Calculations on CuLa2NiSi4 [Amm2, #38] with DFT-LDA yield an electronic DOS in a window of about ±0.2 eV centered on the Fermi energy of 0.303 states/eV per atom.

With r2SCAN-L, we obtain for Al4InPt5 [P4/mmm, #123] an electronic DOS in a window of about ±0.2 eV centered on the Fermi energy of 0.296 states/eV per atom.

Calculations on Cs2H6LiMn [P-3m1, #164] with GGA-PBEsol yield an elastic stiffness constant C44 of 6.37 GPa, a largest single-site spin moment (m_max) of 2.052 μB, an E_MAE (easy axis > 0) of -0.060 meV atom⁻¹, a MAE density (easy axis if positive) of -0.608 MJ/m³, a Poisson's ratio (Hill) of 0.254 and an isotropic aggregate VP of 3.010 km/s.

Calculations on VMo4S4Se6 [P3m1] with rev-vdW-DF2 yield a formation energy from the elements of -0.63 eV/atom.

With r2SCAN+rVV10, we obtain for SrLaFeSnO6 [Pc] (remark: not the ground state) an average volume per atom of 12.7 Å^3/atom.

Calculations on Br2Cu [C2/m, #12] with DFT-LDA yield an electronic DOS in a window of about ±0.2 eV centered on the Fermi energy of 0.664 states/eV per atom and a mean Fermi velocity ⟨vF⟩ of 3.525 10⁵ m/s.

With r²SCAN, we obtain for Cu7Hg3 [C2/m, #12] an average volume per atom of 14.4 Å^3/atom.

Calculations on Fe2CoNiB4 [Amm2] (+1% biaxial strain in the (010) plane) with GGA-PBEsol yield an a of 6.073 angstrom, a b of 2.796 angstrom, a length of lattice vector c of 7.300 angstrom, a crystallographic density Dx of 7.303 g/cm^3, a mean nearest-neighbor separation of 1.968 angstrom and a shortest center-to-vertex distance in the B coordination polyhedron of 1.840 angstrom.

Calculations on C12H12N2Se2 [P-1, #2] (pressurized to 3 GPa) with rVV10 yield a calculated band gap of 1.57 eV.

Calculations on AgBi3Pt4Sr2 [P-4m2, #115] with PET-MAD-S 1.6 (machine-learned potential) (remark: doubtful: it relaxed to a cell whose proportions differ from the given one's by over 8%) yield a formation energy from the elements of -0.53 eV/atom.

With EAM (force field), we obtain for Au7Pt2 [P-31m, #162] a lowest zone-centre optic mode frequency (negative when imaginary) of 40.10 cm^-1.

With HSE, we obtain for CdHfO3 [R3, #146] (R3-type order, 88% pairs of dissimilar atoms) a calculated band gap of 3.99 eV.

Calculations on GeMn2V [P4/mmm, #123] with GGA-PBEsol yield a magnetization M of 0.24 μB per atom.

With GGA-PBEsol, we obtain for InIr2Y [P63/mmc, #194] (+3% axial strain in the [1-100] direction) (remark: doubtful: the average over energy may be far from the value at the Fermi level itself, and can even change the other way) an electronic DOS in a window of about ±0.2 eV centered on the Fermi energy of 1.159 states/eV per atom.

Calculations on Cd4Hg2S3Se3 [P3m1, #156] with Stillinger-Weber (force field) yield an average volume per atom of 26.3 Å^3/atom.

With MACE-MPA-0 (machine-learned potential), we obtain for BaBi2Ga2O7 [R32] a lowest zone-centre optic mode frequency (negative when imaginary) of -94.49 cm^-1.

With PET-OMat-S (machine-learned potential), we obtain for Fe2Ni4Pt [Imm2, #44] an arithmetic mean of the Voigt and Reuss shear moduli of 82.88 GPa, a Hill-averaged Young's modulus of 200.1 GPa, a Poisson's ratio (Hill) of 0.207, an isotropic aggregate VP of 4.553 km/s, an isotropic aggregate VS of 2.767 km/s and a θD^el of 399.0 K.

Calculations on AsBiLa2O4Te2 [Amm2, #38] with SevenNet-l3i5 (machine-learned potential) (remark: without LO-TO splitting) yield a maximum zone-center phonon frequency (no LO-TO splitting) of 492 cm^-1.

With GAM, we obtain for Rb3TeO3F3 [R3] an average volume per atom of 19.8 Å^3/atom.

Calculations on CoHf6Se2 [P-62m, #189] (+1.6% axial strain in the [1-100] direction) with r²SCAN yield a mean transverse normal strain of -0.456 %.

With HSE, we obtain for AuBiSr [P-6m2, #187] a bulk modulus of 45 GPa.

Calculations on AlKTe2 [Cccm, #66] with SevenNet-l3i5+D3(BJ) (machine-learned potential) yield a bulk modulus of 14 GPa.

Calculations on InPt2Y2 [P4/mbm, #127] (+3% equibiaxial strain in (001)) with r²SCAN yield an average volume per atom of 22.7 Å^3/atom.

With PET-MAD-S 1.6 (machine-learned potential), we obtain for GaInS2 [R-3m, #166] an arithmetic mean of the Voigt and Reuss shear moduli of 24.79 GPa, a Hill-averaged Young's modulus of 64.82 GPa, an elastic stiffness constant C11 of 96.79 GPa, an elastic stiffness constant C12 of 40.34 GPa, an elastic stiffness constant C13 of 35.12 GPa and an elastic stiffness constant C33 of 90.50 GPa.

With SCAN, we obtain for Al2Ga2S5Se [C2, #5] a calculated band gap of 1.47 eV.

With GGA-PBEsol, we obtain for NO2Tl [P3121, #152] a hole effective mass (harmonic mean over directions) of 1.312 mₑ.

Experiment gives Mn3Pt (Pm-3m) a volume of 14.08 Å³/atom (diffraction). With r²SCAN, we obtain for Mn3Pt [Pm-3n] (remark: not the ground state) an average volume per atom of 15.2 Å^3/atom.

With HSE, we obtain for CSi5 [R32] (-0.5% biaxial strain in the (0001) plane) a calculated Eg^dir of 1.456 eV, a total energy per atom referenced to zero strain of 0.804 meV atom⁻¹ and a mean in-plane stress (negative in compression) of -1.591 GPa.

As measured, N2 (Pa-3) has an optical gap of 8.5 eV (film, 6 K, VUV absorption). Calculations on N [P21, #4] with HSE06+D3 yield a calculated band gap of 9.41 eV.

With AM05, we obtain for CrRuSb2 [Pmc21, #26] (↑↑ spin arrangement) an electronic DOS in a window of about ±0.4 eV centered on the Fermi energy of 0.633 states/eV per atom, a spin polarization near the Fermi level of 1.95 % and a largest single-site spin moment (m_max) of 2.559 μB.

Calculations on CoLiN [Pmn21, #31] (+3% equibiaxial strain in (010)) with HSE yield an electronic DOS in a window of about ±0.2 eV centered on the Fermi energy of 0.307 states/eV per atom.

Calculations on C3H9ISn [P21/m] (at 1.5 GPa) with r2SCAN+D3(BJ) yield a calculated Eg^dir of 4.181 eV.